Simulation summary

Crystal, Space group, Case, Functional, Calculated band gap [eV], experiment
half-Heusler YAuSn, F-43m, "(110) surface, 4.7 Å film", PBEsol, 0.4, -
alpha-CsPbBr3, -, -, PBEsol, 1.4, -
MnP-type NiSi(001) surface, #62, 13.8 Å thick film, PBEsol, 0.0, "bulk NiSi (Pnma): band gap 0 eV (metallic, no gap)"
Zn2Cd3SSe2Te2, #8, -, HSE06@PBE, 1.1, -
Ge2SiN4, #9, -, HSE06@PBE, 3.8, -
CoPdNi, -, "(11-20)-cut slab, ca. 8 Å thick, outermost palladium exchanged for iron", PW91, 0.0, -
zinc-blende HgSe, F-43m, "(110) surface, 6.6 Å film", TPSS, 0.8, bulk HgSe (F-43m): band gap 0.0 eV (zero-gap material)
ordered In0.5Ga0.5Se, #186, "ultrathin sheet, 2 ML", LDA, 1.1, -
ordered PbS0.8Se0.2(11-20) surface, #166, 4.3 Å thick film, PBE, 1.7, -
SrMg(110) surface, #221, 17.8 Å thick film, revPBE, 0.0, -
GaInAsBi, P3m1, -, PBEsol, 0.0, -
Cd6SeTe5, #8, -, PBEsol+D3(BJ), 0.5, -
SnO, #31, "ultrathin sheet, 2 ML", HSE06@PBE, 2.9, "SnO (P4/nmm): optical gap 4.2 eV (nanostructure, 1 layer, electron energy-loss onset)"
La2WO6, R-3, -, HSE06@PBE, 4.8, -
Sb, -, "(0001)-cut slab, ca. 7 Å thick, outermost antimony exchanged for arsenic", LDA, 0.0, -
RbO3, #140, -, PBE, 0.0, -